Computed values

Within RPBE, TiSiC2 in No. 186 (+3% biaxial strain parallel to (0001)) is found to have an orientationally averaged effective hole mass (harmonic average) of 0.826 m_0.

MgTiO3 in No. 12 (+3% biaxial strain parallel to (001)) was studied in r2SCAN, where its electron band mass equals 4.57 m_0.

MnCoPtNi in No. 47 was studied in PBEsol, where its avg. Fermi velocity v_F equals 2.549 10⁵ m/s and its largest single-site spin moment (m_max) equals 2.783 μ_B.

Within PET-OMat-S (machine-learned potential), MnFeNi in No. 156 is found to have an elastic tensor component C44 of 90.64 GPa, a Voigt-Reuss-Hill Poisson ratio ν_VRH of 0.141, an aggregate compressional wave velocity V_P of 5.281 km s⁻¹, a transverse wave speed c_T in a polycrystalline solid of 3.414 km s⁻¹ and a θ_D^el of 505.9 K.

ordered In1.5Ga0.5O3 in No. 146 (sheared by +1.12% between the [0001] and [11-20] axes) was studied in PBE0@PBE, where its calculated band-gap energy equals 3.32 eV.

Sc2Se2Te in No. 160 was studied in LDA, where its bulk modulus K equals 36 GPa.

Within MACE-MPA-0 (machine-learned potential), W4CoP in No. 124 is found to have an average volume per atom of 13.7 Å^3/atom.

ZrNbN2 in P-6m2 (+1% biaxial strain in the (0001) plane) was studied in r2SCAN, where its density of states N(E) averaged over approximately E_F ± 0.2 eV equals 0.421 states/eV per atom, its avg. Fermi velocity v_F equals 4.036 10⁵ m/s, its strain energy E_s equals 4.367 meV per atom and its mean in-plane stress σ_∥ (positive = tensile) equals 6.036 GPa.

VW2MoSe8 in P-6m2 was studied in PBE, where its magnetic moment equals 0.07 Bohr magnetons per atom.

A two-dimensional (2D) nanosheet of SnSSe was studied in PBEsol (remark: doubtful), where its ionization energy equals 5.57 eV.

ZnSnO2 in P4mm (at 6 GPa) was studied in GW (G₀W₀@PBE), where its calculated band-gap energy equals 1.23 eV.

Within rigid-ion Morse (force field), ZrSiO4 in No. 186 (+1% biaxial strain parallel to (0001)) is found to have an average volume per atom of 24.6 Å^3/atom. When unstrained ZrSiO4 (I41/amd) is measured, the volume is 10.90 Å³/atom (diffraction).

Within PBEsol, ordered Hf0.5Zr0.5Se2 in No. 115 is found to have a mass per unit volume of 7.020 g/cm3, an avg. NN distance r_NN of 2.661 angstrom, a unit cell dimension a of 4.572 angstrom, a c-axis length of 6.625 angstrom and an avg. NN distance at the Se site (2 neighbors) of 2.661 angstrom.

TiSi3O8 in P3m1 (+4.5% biaxial strain in the (10-10) plane) was studied in SevenNet-l3i5 (machine-learned potential), where its average volume per atom equals 19.8 Å^3/atom.

ordered Hf0.25Zr0.75S2 in No. 111 (external pressure of 1.5 GPa) was studied in RPBE, where its calculated band-gap energy equals 0.95 eV.

Ba2CrReO6 in No. 225 was studied in PBE (remark: doubtful; without LO-TO splitting), where its top zone-centre optical mode equals 693 cm^-1.

Cr6Co16Si7 in I4/mmm was studied in PBE, where its magnetic moment equals 0.00 Bohr magnetons per atom.

Within PBE0, BiTeCl in No. 186 ((0001) biaxial strain, ε_∥ = +1.6%, ε_⊥ = 0) is found to have a calculated lowest direct bandgap of 2.340 eV. Experimentally, BiTeCl (P63mc) has a band gap of 0.77 eV (an absorption edge that doping may raise slightly, at 5 K, by infrared transmission, on thin flakes).

WSiC2 in No. 156 (-2.4% biaxial strain parallel to (0001)) was studied in PBEsol, where its out-of-plane strain normal to (0001) equals 1.276 %.

ordered InTe0.5Se0.25S0.25 in No. 8 was studied in PET-OMAD-S (machine-learned potential) (remark: without LO-TO splitting), where its top zone-centre optical mode equals 284 cm^-1.

ordered Sn0.5Ge0.5 in No. 194 was studied in r2SCAN (remark: doubtful), where its density of states N(E) averaged over approximately E_F ± 0.2 eV equals 0.442 states/eV per atom.

A two-dimensional (2D) nanosheet of SnS2 (ε = +1.6% along the shortest lattice translation, zero transverse strain) was studied in HSE06@PBE, where its electron affinity χ equals 5.12 eV.

MgGeO3 in C2/m was studied in revPBE+D3(BJ), where its orientationally averaged effective hole mass (harmonic average) equals 3.008 m_0.

ordered CoPtSi0.5Ge0.5 in No. 156 was studied in SCAN (remark: doubtful: it includes the strain energy of another functional's geometry), where its formation energy per atom equals -0.37 eV per atom.